DFT-PBE gives orthorhombic B₃N₂P [Imm2, no. 44] (applied [001]–[100] shear of +1.5%) a lowest ω_opt(Γ) (< 0 if imaginary) of 367.7 cm^-1.

MEAM (force field) predicts that tetragonal Ni₆FeMn [P4/mmm, no. 123] (ε_biax = +0.5% in the (001) plane) has an atomic volume of 11.3 Å³ per atom.

PET-MAD-S 1.6 (machine-learned potential) predicts that orthorhombic GaSc₄YN₆ [Cmmm, no. 65] (ε_biax = -0.8% in the (010) plane) has an atomic volume of 11.5 Å³ per atom.

B3LYP+SOC predicts that AgBiO2 [R-3m] has a calculated minimum direct energy gap of 3.300 eV.

GFN1-xTB (tight binding) predicts that trigonal SnMo₃S₅Se₃ [P3m1, no. 156] (-1% [112̄0] uniaxial strain) (remark: doubtful: it relaxed to a cell whose proportions differ from the given one's by over 8%) has a strain-induced change in total energy of 0.523 meV/atom and a uniaxial stress (tension positive) of -1.501 GPa.

DFT (LDA) gives orthorhombic GeS [Pnma, no. 62] (remark: doubtful: it includes the strain energy of another functional's geometry) a structural energy difference relative to the Cmcm form of -29.28 meV/atom.

DFT-PBEsol gives rhombohedral InCuSe₂ [R3m, no. 160] a formation energy from the elements of -0.36 eV/atom. In the lab, InCuSe2 (I-42d) shows a formation enthalpy of -200 kJ/mol.

PET-OMat-S (machine-learned potential) gives B2 AuMg [Pm-3m] (+2.4% uniaxial strain along [001]) a strain-induced change in total energy of 1.532 meV/atom and a uniaxial stress (tension positive) of 1.118 GPa.

PBE+D3(BJ) predicts that trigonal GaIn₃Se₃S [P3m1, no. 156] has an atomic volume of 27.3 Å³ per atom.

RPBE gives tetragonal Ga₄Ag₃Ba [P4/mmm, no. 123] a formation energy from the elements of -0.19 eV/atom.

DFT-PBE predicts that a sheet of ScTeCl (on the lattice of GaTeCl) has an ionization energy of 7.14 eV.

optB88-vdW gives 1T-CrTe2 [P-3m1] a magnetic moment of 0.83 μ_B/atom. Measurements on it find a saturation moment per atom of 0.7 μB (magnetisation).